Computed values

When a sheet of GeSb2Se2Te2 [R3m] (1 layer) is calculated with DFT-HSE06 (remark: doubtful: the step to a band edge, which was taken from another method's bands, may not hold here), the calculated electronic band gap is 0.43 eV. We ran DFT-PBEsol on the cubic strontium difluoride (311) surface (film thickness 10.6 Å) and found that its calculated min. direct gap is 5.783 eV. When Sr substituting for Y (site 3 of 3) in Y3Sc2InN6 [P3m1] (1 in 9) is calculated with PET-OMAD-S+D3(BJ) (machine-learned potential), the substitution energy is 3.00 eV. We ran rev-vdW-DF2 on a sheet of orthorhombic GeS [Pnma] (4 layers) and found that its ionization energy is 5.08 eV. In the lab, GeS (orthorhombic layered, Pnma) shows an ionisation energy of 5.74 eV (XPS). We ran vdW-DF-cx on calcium difluoride [Pmc2<sub>1</sub>, #26] (remark: doubtful: it includes the strain energy of another functional's geometry) and found that its E<sub>form</sub> is -3.84 eV per atom. When CaF2 (fluorite, Fm-3m) is measured, the formation enthalpy is -1219.6 kJ/mol (298 K). When the Ru<sub>3</sub>Rh<sub>4</sub> (100) surface [C2/m, #12] (film thickness 13.4 Å) is calculated with DFT-PBEsol (remark: doubtful: it includes the strain energy of another functional's geometry), the specific surface energy is 3.06 J/m^2. We ran PBEsol+D3(BJ) on thortveitite-type indium digermanate (remark: doubtful: it includes the strain energy of another functional's geometry) and found that its E<sub>form</sub> is -1.70 eV per atom. We ran PET-OMat-S (machine-learned potential) on P replacing N (P<sub>N</sub>) in a sheet of zirconium nitride bromide (substituted fraction x = 1/8) and found that its substitution energy is 3.01 eV. We ran revPBE on a sheet of HfTe2 [P-3m1] (2 layers) and found that its workfunction is 4.63 eV. We ran DFT (LDA) on a neutral Se antisite on the Te site (Se<sub>Te</sub>) (site 2 of 3) in WMoSeTe<sub>3</sub> [P3m1, #156] (24-atom simulation cell, with respect to the elemental phases) (remark: doubtful: it includes the strain energy of another functional's geometry) and found that its defect formation energy is -0.50 eV. We ran HSE06@PBE on a (11-20) film of K2PtC2 (about 10 Å thick (on the ordered crystal's own axes), with Rb for the outermost K) and found that its electron affinity (EA) is 1.14 eV. We ran DFT (LDA) on the (11-20) surface of wurtzite InAs [P63mc] (8.7 Å film) and found that its ionization energy is 5.31 eV. When InAs (F-43m) is measured, the ionisation energy is 5.3 eV (photoemission threshold). When a neutral Cu antisite on the Na site (Cu<sub>Na</sub>) in NaCuAs [P6<sub>3</sub>/mmc, #194] (24-atom simulation cell, with respect to the elemental phases) is calculated with DFT-PBE, the defect formation energy is 1.56 eV. When Mo<sub>2</sub>S<sub>2</sub>SeTe [P3m1, #156] is calculated with DFT (LDA), the calculated largest eigenvalue gap in the neighborhood of the Fermi level is 0.331 eV and the calculated E<sub>LUMO</sub> − E<sub>HOMO</sub> is 0.331 eV. When the (010) surface of CoV2Se4 [C2/m] (6.7 Å film) is calculated with DFT-r2SCAN, the DOS near E<sub>F</sub> (about ±0.2 eV) is 0.652 states/eV per atom. When Cl replacing S (Cl<sub>S</sub>) in HfSTe [P-6m2, #187] (substituted fraction x = 1/8) is calculated with DFT (LDA), the DOS near E<sub>F</sub> (about ±0.4 eV) is 0.605 states/eV per atom. When BiSbI<sub>6</sub> [P312, #149] is calculated with PET-MAD-S 1.6+D3(BJ) (machine-learned potential), the E<sub>form</sub> is -0.72 eV per atom. We ran DFT-r2SCAN on YRu<sub>2</sub>Si<sub>2</sub> [I4/mmm, #139] (remark: doubtful: it includes the strain energy of another functional's geometry) and found that its E<sub>form</sub> is -0.98 eV per atom. We ran HSE06@PBE on the GaAlP<sub>2</sub> (010) surface [Pmc2<sub>1</sub>, #26] (film thickness 13.4 Å) and found that its electron affinity (EA) is 3.82 eV. When the SrCo<sub>2</sub>Ge<sub>2</sub> (101) surface [I4/mmm, #139] (film thickness 7.5 Å) is calculated with DFT-PBEsol (remark: doubtful), the DOS near E<sub>F</sub> (about ±0.2 eV) is 0.466 states/eV per atom. When Zn replacing Fe (Zn<sub>Fe</sub>) in Ni<sub>3</sub>Fe [I4/mmm, #139] (12.5% Zn substitution) is calculated with DFT-PBE, the lattice parameter along the a axis is 3.547 angstrom, the c-axis lattice parameter is 7.084 angstrom, the average of the 12 shortest interatomic distances from the doping site is 2.532 angstrom and the atomic volume change ΔΩ/Ω<sub>0</sub> is 0.389 %. We ran DFT-r2SCAN on B on a lattice site (B<sub>Ag</sub>) in hcp elemental silver (substituted fraction x = 1/36) (remark: doubtful) and found that its substitution energy is 2.97 eV. When Ag<sub>3</sub>In<sub>2</sub>BiO<sub>6</sub> [C2/m, #12] is calculated with DFT-PBEsol, the average volume per atom is 15.7 Å³/atom. We ran DFT-PBE on the Sn<sub>2</sub>Si<sub>3</sub>C<sub>4</sub>Ge (11-20) surface [P3m1, #156] (film thickness 5.2 Å) and found that its workfunction is 4.66 eV. We ran DFT-PBE on N substituting for O in LaOH [P4/nmm] (12.5% N) and found that its total magnetization of the cell is 1 Bohr magnetons and its largest on-site spin moment is 0.414 Bohr magnetons. When W<sub>3</sub>GeSi<sub>5</sub> [Fmm2, #42] is calculated with DFT-PBEsol (remark: doubtful: it includes the strain energy of another functional's geometry), the E<sub>form</sub> is -0.35 eV per atom. We ran PBE+D3(BJ) on the wurtzite gallium(III) antimonide (11-20) surface [P6<sub>3</sub>mc, #186] (film thickness 6.5 Å) (remark: doubtful: it includes the strain energy of another functional's geometry) and found that its specific surface energy is 0.63 J/m^2. We ran PBE+D3(BJ) on a two-dimensional crystal of ZrSSe [P-3m1, #164] (3-layer stack) and found that its calculated min. direct gap is 0.720 eV. When neutral O at an interstitial site (O<sub>i</sub>) in Ge<sub>5</sub>Si<sub>2</sub> [P-1, #2] (28-site supercell) is calculated with mBJ, the calculated largest eigenvalue gap in the neighborhood of the Fermi level is 1.031 eV and the calculated E<sub>LUMO</sub> − E<sub>HOMO</sub> is 1.031 eV. When HfTi<sub>2</sub>Nb<sub>2</sub>C<sub>2</sub>N<sub>3</sub> [Imm2, #44] is calculated with DFT-PBEsol, the E<sub>form</sub> is -1.33 eV per atom. We ran DFT-PBEsol on the SnGeSi (100) surface [Ima2, #46] (8.2 Å thick hydrogen-passivated film) and found that its calculated electronic band gap is 0.87 eV. When a neutral Nb interstitial in WNbO4 [P-6m2] (24-atom cell) is calculated with r2SCAN+rVV10, the DOS near E<sub>F</sub> (about ±0.4 eV) is 0.219 states/eV per atom.